DFT results

crystal; symmetry; system; theory; remark; result; experiment
In₄GaP₃Sb₂; R3m, no. 160; -; MACE-MPA-0 (machine-learned potential); -; average volume per atom 29 Å³ per atom; -
ordered SnS₀.₂₅Se₀.₇₅; R-3m, no. 166; ε_[1-100] = -3.6%, uniaxial; DFT-r2SCAN; -; calculated bandgap energy 0.0 eV; unstrained SnS0.25Se0.75 (alloy, Pnma): band gap = 0.94 eV (300 K)
NiGe; P63/mmc; on the lattice of NiSn; MS2; -; net magnetization 0.0 Bohr magnetons per atom; -
Pt2Cu5Ni; I4/mmm; -2% biaxial strain in the (100) plane; DFT-PBEsol; doubtful: the average over energy may be far from the value at the Fermi level itself, and can even change the other way; density of states within about 0.2 eV of the Fermi energy 0.777 states/eV per atom; -
Hg₂Mg₂STe₂Se; Amm2, no. 38; -; vdW-DF-cx; -; directional harmonic mean hole mass ⟨1/mh*⟩⁻¹ 0.196 m0; -
Al5P2As3; I-4m2; -; DFT-r2SCAN; -; average volume per atom 22 Å³ per atom; -
Hf2Mn; I4/mmm; -; DFT-r2SCAN; without LO-TO splitting; highest-frequency Γ mode without LO–TO splitting 202 cm-1; -
BaSn₂Te₃; C2/c, no. 15; -; DFT-r2SCAN; -; effective mass of electrons 0.40 m0; -
TlPS₂TeSe; P1, no. 1; -; AFQMC; -; crystal binding energy relative to isolated atoms 2.915 eV atom⁻¹; -
YCuSSe; P3m1, no. 156; -; DFT-HSE06; doubtful: it includes the strain energy of another functional's geometry; formation enthalpy -1.5 eV atom⁻¹; -
β-NbH; -; -; PET-MAD-S 1.6 (machine-learned potential); -; formation enthalpy -0.3 eV atom⁻¹; -
ScIrCo4; F-43m; -; HISS; -; average volume per atom 14 Å³ per atom; -
CuAgAl10; C2/m; -; r2SCAN+rVV10; -; average volume per atom 16 Å³ per atom; -
zinc-blende BP; -; ε_[110] = +2%, uniaxial; CHGNet 0.3.0 (machine-learned potential); -; average volume per atom 12 Å³ per atom; unstrained BP (F-43m): volume = 11.68 Å³/atom (diffraction)
Sc₂S; P4/nmm, no. 129; under biaxial strain of -0.75% in the (100) plane; DFT-PBEsol; -; "density of states within about 0.2 eV of the Fermi energy 0.824 states/eV per atom; E_strain 0.738 meV/atom; average in-plane stress (tensile positive) -0.877 GPa"; -
Ag₂HgGeTeSSe₂; P1, no. 1; -; DFT-PBEsol; -; formation enthalpy -0.2 eV atom⁻¹; -
NaTlS2; P-6m2; -; DFT-PBEsol; -; calculated direct gap Eg,dir 1.467 eV; -
Mg4Au4GaHg3; P-43m; -; DFT-r2SCAN; -; formation enthalpy -0.3 eV atom⁻¹; -
Ti₂VMoN₂; Imm2, no. 44; -3% strain along [001], no Poisson relaxation; DFT-PBEsol; -; lowest zone-center optical phonon frequency (negative if imaginary) 175.9 cm-1; -
Pb₂HgSnS₄; Pmm2, no. 25; -; BEEF-vdW; -; average volume per atom 26 Å³ per atom; -
LaHfSbO₆; P312, no. 149; -; DFT-PBEsol; -; formation enthalpy -2.8 eV atom⁻¹; -
CdGeAsP; I2₁2₁2₁, no. 24; -; HISS; -; calculated bandgap energy 1.6 eV; -
ordered AlP₀.₈As₀.₂; Imm2, no. 44; -; DFT-r2SCAN; -; average volume per atom 21 Å³ per atom; -
Ba₃Ca₂Bi₂O₂; P-4m2, no. 115; -; r2SCAN+D3(BJ); -; effective mass of electrons 0.24 m0; -